Calculated properties

Crystal  Space group  Case  Theory  Remark  Result  expt.
Au5Bi  R32  +1.6% uniaxial strain along [1-100]  DFT (PBE)  doubtful  c-axis lattice parameter 13.97 angstrom; mean nearest-neighbor separation 2.897 angstrom; distance from gold to the closest atom in its first coordination shell 2.874 angstrom; longest center-to-vertex distance in the Au coordination polyhedron 3.368 angstrom  -
Ca3SiS  P3m1, no. 156  at 2 GPa  DFT (PBEsol)  doubtful  c-axis lattice parameter 7.156 angstrom  -
alpha-Zn3P2  -  +1.5% biaxial strain in the (100) plane  DFT (PBEsol)  -  c-axis lattice parameter 11.40 angstrom; calculated density 4.688 g/cm³; mean nearest-neighbor separation 2.352 angstrom; distance from phosphorus to the closest atom in its first coordination shell 2.312 angstrom; longest center-to-vertex distance in the P coordination polyhedron 2.591 angstrom; strain perpendicular to the (100) plane -0.929 %  unstrained Zn3P2 (tetragonal, P42/nmc): a = 8.1, c = 11.45 Å, density 4.55 g/cm³ (286 K)
Ga  Cmce, no. 64  -  DFT (PBEsol)  -  c-axis lattice parameter 4.476 angstrom  a = 4.511, b = 7.645, c = 4.517 Å (diffraction, on the paper's own axes)
corundum-type Ti2O3  -  +0.5% uniaxial strain along [11-20]  DFT (PBE)  doubtful: the cell may not be fully relaxed  c-axis lattice parameter 13.98 angstrom; distance from oxygen to the closest atom in its first coordination shell 2.021 angstrom; longest center-to-vertex distance in the O coordination polyhedron 2.081 angstrom; mean strain normal to the load axis -0.183 %  unstrained Ti2O3 (R-3c): a = 5.148, c = 13.636 Å (298 K)
Zr4TaC5  I4/mmm, no. 139  -1.6% uniaxial strain along [100]  DFT (PBEsol)  -  c-axis lattice parameter 23.14 angstrom; calculated density 8.225 g/cm³; mean nearest-neighbor separation 2.271 angstrom; distance from carbon to the closest atom in its first coordination shell 2.220 angstrom; longest center-to-vertex distance in the C coordination polyhedron 2.396 angstrom; mean strain normal to the load axis 0.359 %  -
AgIn  P-6m2, no. 187  +2% uniaxial strain along [11-20]  DFT (PBEsol)  -  c-axis lattice parameter 4.499 angstrom; calculated density 9.223 g/cm³; mean nearest-neighbor separation 2.907 angstrom; distance from indium to the closest atom in its first coordination shell 2.907 angstrom; longest center-to-vertex distance in the In coordination polyhedron 3.255 angstrom; mean strain normal to the load axis -0.694 %  -
HfZr5N6  P-6m2  +1.2% biaxial strain in the (10-10) plane  r2SCAN meta-GGA  -  c-axis lattice parameter 16.64 angstrom; calculated density 8.158 g/cm³; mean nearest-neighbor separation 2.282 angstrom; distance from hafnium to the closest atom in its first coordination shell 2.262 angstrom; longest center-to-vertex distance in the Hf coordination polyhedron 2.289 angstrom; strain perpendicular to the (10-10) plane -0.621 %  -
Co7Ge2Si2  P3m1, no. 156  +2% biaxial strain in the (10-10) plane  DFT-LDA  -  c-axis lattice parameter 9.831 angstrom; calculated density 8.175 g/cm³; mean nearest-neighbor separation 2.258 angstrom; distance from silicon to the closest atom in its first coordination shell 2.200 angstrom; longest center-to-vertex distance in the Si coordination polyhedron 2.628 angstrom; strain perpendicular to the (10-10) plane -1.775 %  -
BiSb3Te6  R3m  -0.75% biaxial strain in the (0001) plane  PBE+D3(BJ)  -  c-axis lattice parameter 60.44 angstrom; calculated density 7.000 g/cm³; mean nearest-neighbor separation 3.042 angstrom; distance from bismuth to the closest atom in its first coordination shell 3.053 angstrom; longest center-to-vertex distance in the Bi coordination polyhedron 3.225 angstrom; strain perpendicular to the (0001) plane 0.842 %  -
MnTe  P63/mmc, no. 194  +1.5% biaxial strain in the (11-20) plane  DFT (PBEsol)  doubtful  c-axis lattice parameter 6.334 angstrom  unstrained MnTe (P63/mmc): a = 4.155, c = 6.711 Å (diffraction)
Pb2Ga2Te5  P-3m1  -2% biaxial strain in the (11-20) plane  rev-vdW-DF2  -  c-axis lattice parameter 16.51 angstrom; calculated density 7.402 g/cm³; mean nearest-neighbor separation 2.961 angstrom; distance from tellurium to the closest atom in its first coordination shell 2.834 angstrom; longest center-to-vertex distance in the Te coordination polyhedron 3.220 angstrom; strain perpendicular to the (11-20) plane 3.285 %  -
MnFeAl2  P4/mmm, no. 123  -1.5% uniaxial strain along [100]  DFT (PBEsol)  -  c-axis lattice parameter 5.979 angstrom; calculated density 5.670 g/cm³; mean nearest-neighbor separation 2.474 angstrom; distance from manganese to the closest atom in its first coordination shell 2.568 angstrom; longest center-to-vertex distance in the Mn coordination polyhedron 2.989 angstrom; mean strain normal to the load axis 0.485 %  -
Ruddlesden-Popper Sr2TiO4  I4/mmm, no. 139  -1% uniaxial strain along [100]  r2SCAN meta-GGA  -  c-axis lattice parameter 12.65 angstrom; calculated density 5.012 g/cm³; mean nearest-neighbor separation 2.110 angstrom; distance from oxygen to the closest atom in its first coordination shell 1.928 angstrom; longest center-to-vertex distance in the O coordination polyhedron 1.996 angstrom; mean strain normal to the load axis 0.231 %  unstrained Sr2TiO4 (I4/mmm): a = 3.884, c = 12.589 Å (295 K, powder XRD), density 4.7 g/cm³
Lu2Ge2O5  P-3m1, no. 164  at 1.5 GPa  DFT (PBE)  doubtful  c-axis lattice parameter 12.90 angstrom; calculated density 7.440 g/cm³; relative volume variation -6.280 %  -
Zr5CuPb3  P63/mcm, no. 193  -1% biaxial strain in the (10-10) plane  DFT (PBE)  -  c-axis lattice parameter 5.896 angstrom; calculated density 9.655 g/cm³; mean nearest-neighbor separation 2.848 angstrom; distance from lead to the closest atom in its first coordination shell 2.974 angstrom; longest center-to-vertex distance in the Pb coordination polyhedron 3.709 angstrom; strain perpendicular to the (10-10) plane 0.645 %  -